RbSrCoO3 (Cmce, orthorhombic) was studied in r2SCAN meta-GGA, where its maximum site-projected spin moment equals 2.810 μ_B.
antifluorite K2ReCl6 was studied in HSE06@PBE (remark: not the ground state), where its maximum site-projected spin moment equals 2.203 μ_B. Experimentally, K2ReCl6 (Fm-3m) has an ordered moment of 2.6 μB (for Re, neutron diffraction).
Within DFT (PBE), GdVO4 (I41/amd, tetragonal) (biaxially strained by +1% in the (110) plane) is found to have a maximum site-projected spin moment of 6.778 μ_B, a strain energy E_s of 1.276 meV per atom and an average in-plane stress (σ_xx + σ_yy)/2 (tensile > 0) of 1.591 GPa.
Within HSE06 hybrid DFT, MnNiCl4 (Cmmm, orthorhombic) (+2.25% [001]/[010] shear strain) is found to have a maximum site-projected spin moment of 4.528 μ_B.
Gd3RuRh (P63/m, hexagonal) was studied in PBE+U, where its maximum site-projected spin moment equals 6.980 μ_B.
Mn2Co2V2O9 (P-3c1, trigonal) was studied in PBE+U, where its maximum site-projected spin moment equals 4.530 μ_B.
Within vdW-DF-C09, CrBr2 (P42/mnm) is found to have a maximum site-projected spin moment of 3.740 μ_B.
calcite-type CrBO3 was studied in DFT (PBE), where its maximum site-projected spin moment equals 3.098 μ_B.
Within rev-vdW-DF2, MnPS3 (C2/m) is found to have a maximum site-projected spin moment of 4.156 μ_B. In the lab, it shows an ordered moment of 4.43 μB (monoclinic layered, antiferromagnetic, for Mn, neutron powder diffraction).
Y2Co5Si4 (Cmce, orthorhombic) was studied in DFT (PBE), where its maximum site-projected spin moment equals 0.000 μ_B.
CuIn2SnO6 (P-6m2) (at 20 GPa) was studied in r2SCAN+rVV10, where its maximum site-projected spin moment equals 0.727 μ_B.
Within DFT (PBE), Ba3TaTi2O9 (P4/mmm, tetragonal) (uniaxial [100] strain of -4.5%, laterally clamped) is found to have a maximum site-projected spin moment of 0.000 μ_B, a strain energy E_s of 30.70 meV per atom and a stress along the uniaxial loading direction (positive for tension) of -17.06 GPa.